HgAl2Po4 in I-4, No. 82 (+3% (001) biaxial strain) was studied in PBEsol, where its calculated minimum direct energy gap equals 0.194 eV.
Ag4In3Sn2Sb in P3m1 was studied in LDA (remark: doubtful: it includes the strain energy of another functional's geometry), where its heat of formation equals 0.02 eV per atom.
Within PBEsol, Mn5Ga2Ge in I-4m2, No. 119 (remark: not the ground state) is found to have a unit cell dimension a of 3.713 Å, a cell parameter along the c axis of 14.14 Å, a theoretical density of 8.290 g/cm^3, an average nearest-neighbor distance ⟨dNN⟩ of 2.542 Å, a distance from manganese to the closest atom in its first coordination shell of 2.533 Å and a longest Mn–X distance (X = first-shell neighbor) of 2.626 Å.
BaCaPb in Pnma, No. 62 (at 3 GPa) was studied in PBEsol (remark: doubtful: the gap is so narrow that the bands may be crossed or inverted), where its calculated energy band gap equals 0.14 eV.
CuInW2S8 in C2/c, No. 15 was studied in r2SCAN, where its calculated energy band gap equals 0.51 eV.
B2 MnPd in Pm-3m, No. 221 (+1.2% (001) biaxial strain) was studied in r2SCAN (remark: not the ground state; doubtful), where its strain energy per atom equals -6.764 meV atom⁻¹.
Ba3BiAs4 in Immm, No. 71 (uniaxially strained by +2.25% along [001], zero transverse strain) was studied in HISS, where its strain energy per atom equals 3.685 meV atom⁻¹ and its σ (uniaxial, tension positive) equals 1.544 GPa.
Within HSE06, Nb2MnTe4 in C2/m (spins up-up-down) is found to have a calculated energy band gap of 0.00 eV.
Ba4Ga6O12S in I-43m, No. 217 was studied in SevenNet-l3i5+D3(BJ) (machine-learned potential), where its Hill-averaged shear modulus GH equals 18.61 GPa, its Hill-averaged Young's modulus equals 51.24 GPa, its C11 equals 85.83 GPa, its C12 equals 60.58 GPa, its C44 equals 24.15 GPa and its ν (Hill average) equals 0.376.
Within r2SCAN50, Bi2InS4I in C2/m, No. 12 (+3% (001) biaxial strain) is found to have a calculated minimum direct energy gap of 4.238 eV.
In the lab, Pu (P21/m) shows a volume of 20.03 Å³/atom (diffraction). plutonium in Fddd, No. 70 was studied in r2SCAN, where its atomic volume equals 17.3 A^3/atom.
Within PET-OMat-S (machine-learned potential), V5Cr3 in P4/mmm, No. 123 (uniaxially strained by +2% along [110], zero transverse strain) is found to have a strain energy per atom of 3.669 meV atom⁻¹ and a σ (uniaxial, tension positive) of 4.561 GPa.